{"compound": "GeAlAsSe", "space_group": "P4/mmm", "method": "GGA-PBE", "elastic Debye temperature [K]": 367.7}
{"compound": "rutile SnO₂", "space_group": "P4₂/mnm", "system": "uniaxial strain ∥ [001]: -1%", "experiment": "unstrained SnO2 (P42/mnm): volume 11.92 Å³/atom (diffraction)", "method": "PET-OMat-S (machine-learned potential)", "volume [Å³ per atom]": 12.6}
{"compound": "ordered Cd₀.₂₅Hg₀.₂₅Zn₀.₅S", "space_group": "P3m1", "method": "r²SCAN", "hole mass (harmonic mean over directions) [m_e]": 0.399}
{"compound": "BaSrTi2O6", "space_group": "I4mm", "system": "+1.8% shear strain between [100] and [001]", "experiment": "BaSrTi2O6 (alloy, Pm-3m): band gap 3.46 eV (film, optical absorption edge)", "method": "GLLB-SC", "remark": "doubtful: the cells may differ in a second way, such as a distortion that only some of them made, so their differences needn't come from the stated change", "calculated band gap [eV]": 4.04}
{"compound": "InCu", "space_group": "P4/mmm", "system": "Cmmm starting structure", "method": "LDA", "calculated band gap [eV]": 0.00}
{"compound": "ordered InGa₀.₅Al₀.₅O₃", "space_group": "P6̄m2", "system": "under uniaxial strain of +1.6% in the [0001] direction, other dimensions fixed", "method": "PBEsol+D3(BJ)", "remark": "doubtful", "hole mass (harmonic mean over directions) [m_e]": 1.924}
{"compound": "β-Si3N4", "space_group": "P63/m", "system": "started as P63/m", "experiment": "formation enthalpy -828 kJ/mol (powder, 298.15 K, fluorine combustion calorimetry)", "method": "GGA-PBE", "remark": "doubtful: it includes the strain energy of another functional's geometry", "formation energy [eV per atom]": -1.09}
{"compound": "ordered Hg₀.₅Cd₀.₅Se₀.₅Te₀.₅", "space_group": "P3m1", "method": "LDA", "shear modulus (Hill average) [GPa]": 13.73, "Young's modulus (Hill average) [GPa]": 38.18, "elastic constant C11 [GPa]": 79.63, "elastic constant C12 [GPa]": 52.63, "elastic constant C13 [GPa]": 43.45, "elastic constant C33 [GPa]": 85.72}
{"compound": "1T-HfSe₂", "space_group": "P3̄m1", "system": "biaxially strained by -0.5% in the (0001) plane", "method": "vdW-DF2", "volume [Å³ per atom]": 27.8}
{"compound": "TiSTe", "space_group": "P6₃mc", "method": "PBE+D3(BJ)", "remark": "without LO-TO splitting", "highest zone-center phonon frequency [cm⁻¹]": 369}
{"compound": "Ga₄Mn", "space_group": "Im3̄m", "system": "under uniaxial strain of +3% in the [111] direction, other dimensions fixed", "method": "SevenNet-0 (machine-learned potential)", "energy relative to the unstrained cell [meV/atom]": 6.352, "uniaxial stress, positive in tension [GPa]": 3.710}
{"compound": "CuAlTe2", "space_group": "Amm2", "method": "PBE+D3(BJ)", "volume [Å³ per atom]": 23.9}
{"compound": "Pb₅Mg₃S₇Se", "space_group": "R3m", "method": "r²SCAN", "calculated band gap [eV]": 0.29}
{"compound": "AlGaCu", "space_group": "Fmmm", "system": "biaxially strained by +1.5% in the (001) plane", "method": "GGA-PBEsol", "density of states within about 0.2 eV of the Fermi level [states/eV per atom]": 0.342, "energy relative to the unstrained cell [meV/atom]": 3.647, "mean in-plane stress, positive in tension [GPa]": 2.688}
{"compound": "Mo₂SbS₂", "space_group": "P2₁/m", "method": "r²SCAN", "density of states within about 0.2 eV of the Fermi level [states/eV per atom]": 0.301}
{"compound": "Cd₂K₄CS₂", "space_group": "P4/mmm", "system": "2 GPa", "method": "PET-OMat-S (machine-learned potential)", "volume [Å³ per atom]": 25.7}